DFT results

formula, symmetry, system, method, remark, result, measured
elemental lithium, Im-3m, -, DFT-PBEsol, -, electronic DOS in a window of about ±0.4 eV centered on the Fermi energy 0.474 states/eV per atom; E − E(R-3m) 3.03 meV per atom, -
Y3Sc2InN6, P2/m, uniaxial [100] strain of +1.5%, DFT-PBEsol, -, longest Sc–neighbour distance in the first coordination sphere 2.394 Å; mean ε_trans -0.318 %, -
YGa2AlN4, Pm, -, PET-OMAD-S+D3(BJ) (machine-learned potential), -, isotropic shear modulus μ (Hill approximation) 58.41 GPa; aggregate Young's modulus Y (VRH) 156.4 GPa, -
CoPtNi, P3m1, -, EAM (force field), -, elastic stiffness constant C44 53.82 GPa; Voigt-Reuss-Hill Poisson ratio ν_VRH 0.360; longitudinal sound speed in the polycrystalline material 4.317 km/s; transverse acoustic velocity vT in polycrystalline form 2.019 km/s; elastic-constant Debye temperature TD 293.9 K, -
PtSn4, Ccce, -, DFT-PBE, -, electronic DOS in a window of about ±0.4 eV centered on the Fermi energy 0.364 states/eV per atom, -
Cd2ZnTe3, P3m1, -3.6% equibiaxial strain in (0001), HSE06@PBE, -, theoretical lowest direct band-gap energy E_dir 1.232 eV, -
Ge3Br2I4, P-3m1, +2% biaxial strain in the (0001) plane, optB88-vdW, -, V/N 36.1 A^3/atom, -
zirconium(IV) selenide, Pca21, -, rVV10, -, incompressibility 73 GPa, -
CaMg3H8, Immm, under 6 GPa pressure, PBE+D3(BJ), -, V/N 9.9 A^3/atom, -
Sr2PbZrO6, P4/mmm, -, DFT-PBEsol, doubtful, orientationally averaged effective hole mass (harmonic average) 0.649 m_0, -
zirconium(IV) silicate, R-3m, -, DFT (LDA), -, theoretical lowest direct band-gap energy E_dir 1.450 eV, -
rutile FeF2, P42/mnm, -, DFT-r2SCAN, -, V/N 12.0 A^3/atom, volume 12.17 Å³/atom (diffraction)
LiPdAl2, Fm-3m, -, PET-OMat-S (machine-learned potential), -, E_form -0.65 eV/atom, -
ordered TaSi0.5Ge0.5, Pmm2, uniaxial [010] strain of +1.5%, DFT-PBEsol, -, V/N 16.1 A^3/atom, -
molybdenum(IV) telluride, -, 2D sheet, RPBE, -, lowest zone-center optical phonon frequency (negative if imaginary) 112.2 cm⁻¹, -
marcasite-type ruthenium diantimonide, Pnnm, +2% equibiaxial strain in (001), DFT-PBEsol, -, "total energy per atom referenced to zero strain 16.71 meV per atom; average in-plane normal stress (+ tensile, − compressive) 6.218 GPa", -